First-principles data

Formula & Symmetry & System & Theory & Remark & Result & measured \\
\hline
BaRhIn2 & Cmcm, orthorhombic & - & rMS-RPBEl & - & theoretical band gap 0.00 eV & - \\
BaMg2Au & - & (001) surface slab, roughly 13 angstroms thick, using the ordered phase's crystallographic axes & DFT-r2SCAN & - & work function 3.18 eV & - \\
InAlB2P4 & Pmm2, orthorhombic & - & DFT-r2SCAN & - & lattice constant a 3.535 Å; lattice constant b 7.080 Å; lattice constant c 5.383 Å & - \\
MnNi6Zn & P-6m2, hexagonal & - & DFT-HSE06 & - & density of states within about 0.4 eV of the Fermi level 0.330 states/eV per atom; spin polarisation near the Fermi level -35.73 %; largest spin moment on one atom 3.881 μB & - \\
Fe2Pt4Ni3 & C2/m, monoclinic & point defect V_Fe^0, 36-atom simulation cell, with respect to the elemental phases & DFT-HSE06 & doubtful: it includes the strain energy of another functional's geometry & formation energy 1.84 eV & - \\
La8As5P & I-4, tetragonal & point defect V_La^0 (3-fold site), 28-atom host supercell & HSE03 & - & density of states within about 0.4 eV of the Fermi level 0.697 states/eV per atom & - \\
MgZnSe2 & Pmc21 & (010) surface, 7.1 Å film & HSEsol & - & theoretical band gap 3.27 eV & - \\
(11-20)-oriented Hf2C surface & R-3m, rhombohedral & film 6.5 angstroms in thickness & WC & - & work function 2.85 eV & - \\
Zr5Al2Sb & Fmmm, orthorhombic & point defect Pb_Sb, 1-in-4 replacement & DFT-PBEsol & - & density of states within about 0.4 eV of the Fermi level 1.121 states/eV per atom & - \\
M'-YTaO4 & P2/c & - & DFT (LDA) & - & theoretical band gap 3.97 eV & optical gap 5.1 eV (at an unstated temperature, from absorption and luminescence, on a powder) \\
BaIr2B2 & I4/mmm, tetragonal & point defect Cl_B, 1-in-10 replacement & DFT-PBEsol & - & substitution energy 0.09 eV & - \\
(1 0 1)-oriented HfMnAu4 surface & P4/mmm, tetragonal & film 9.6 angstroms in thickness & MS-B86bl & - & work function 4.65 eV & - \\
Ta2Ti5WMo4 & I4/mmm & - & MACE-MPA-0 (machine-learned potential) & - & volume 16.5 Å³ per atom & - \\
Ti8C5 & R-3m & Cl substituting for C (site 2 of 3), 1 in 10 & DFT-r2SCAN & - & lattice constant a 6.204 Å; lattice constant c 14.98 Å; mean distance from the doped site to its 6 nearest neighbours 2.329 Å; change in volume per atom 3.624 % & - \\
BaMg6Ga4 & P-6m2, hexagonal & point defect V_Ga^0 (9-fold site), 33-atom host supercell & r2SCAN+SOC & - & density of states within about 0.4 eV of the Fermi level 0.336 states/eV per atom & - \\
BiSbSeTe2 & - & atomically thin sheet & DFT-HSE06 & doubtful & electron affinity 4.33 eV & - \\
(1 1 0)-oriented Sc5Ru4In surface & P4/mmm, tetragonal & film 6.8 angstroms in thickness & r2SCAN+D3(BJ)-ATM & - & density of states within about 0.2 eV of the Fermi level 0.916 states/eV per atom & - \\
Pd2AsTe & P21/c, monoclinic & - & DFT-r2SCAN & - & density of states within about 0.4 eV of the Fermi level 0.450 states/eV per atom & - \\
Rb3Li3ZnCd2S6 & F222, orthorhombic & - & PBEsol+D3 & doubtful: it includes the strain energy of another functional's geometry & energy of mixing from RbLiCdS2 and RbLiZnS2 in the I-4m2 structure -0.772 meV/atom & - \\
InGaN2 & P-4m2, tetragonal & point defect V_N^0 (next to 4 Ga), 32-atom host supercell & DFT-r2SCAN & doubtful & net spin moment of the cell 0.125 μB; largest spin moment on one atom 0.005 μB & - \\
Ta2Se & P4/nmm, tetragonal & - & HSE12s & - & density of states within about 0.4 eV of the Fermi level 0.508 states/eV per atom & - \\
Ba2Al4Si3Ge & C222, orthorhombic & point defect Sb_Si (5-fold site), 1-in-9 replacement & DFT-r2SCAN & - & substitution energy -0.14 eV & - \\
(1 0 0)-oriented Ga2SbS4 surface & I4/m, tetragonal & film 14.4 angstroms in thickness & rMS-RPBEl & - & work function 5.46 eV & - \\
Ba2LaTaO6 & C2/m, monoclinic & point defect Mn_Ta, 1-in-4 replacement & DFT-HSE06 & - & lattice constant a 10.45 Å; lattice constant b 6.042 Å; lattice constant c 6.125 Å; mean distance from the doped site to its 6 nearest neighbours 1.914 Å; change in volume per atom -1.477 % & - \\
Ti4RhCo & P4/mmm, tetragonal & - & DFT-r2SCAN & - & theoretical band gap 0.00 eV & - \\
Li2VGeO5 & P4/nmm & Mg substituting for Li, 25% Mg & HISS & - & theoretical gap between filled and empty levels 3.343 eV; net spin moment of the cell 3 μB; largest spin moment on one atom 1.570 μB & - \\
SrCo2GeN & Cmcm, orthorhombic & - & r2SCAN+rVV10 & - & density of states within about 0.2 eV of the Fermi level 0.474 states/eV per atom & - \\
Sn2Ge2S3Se5 & P3m1, trigonal & point defect Al_Sn (next to 6 Se), 1-in-6 replacement & r2SCAN+D3(BJ) & - & substitution energy -0.74 eV & - \\
NbPtPd4 & Cmmm, orthorhombic & - & DFT-r2SCAN & - & volume 15.3 Å³ per atom & - \\
Al3PAs2 & C2 & neutral P vacancy, 48-atom cell, from the pure elements & r2SCAN+rVV10 & doubtful: it includes the strain energy of another functional's geometry & formation energy 4.67 eV & - \\
AgTl2VCl6 & - & (10-10) surface slab, film thickness ~12 Å, plane indexed on the ordered lattice, Br replacing the outermost Cl atoms & DFT-PBEsol & - & density of states within about 0.2 eV of the Fermi level 0.712 states/eV per atom; spin polarisation near the Fermi level 100 %; largest spin moment on one atom 1.791 μB & - \\
BaRuP & P4/nmm, tetragonal & - & DFT-PBEsol & - & density of states within about 0.2 eV of the Fermi level 0.666 states/eV per atom; shear modulus (Hill average) 21.65 GPa; Young's modulus (Hill average) 54.40 GPa; elastic constant C11 130.0 GPa; elastic constant C12 37.53 GPa; elastic constant C13 12.62 GPa & - \\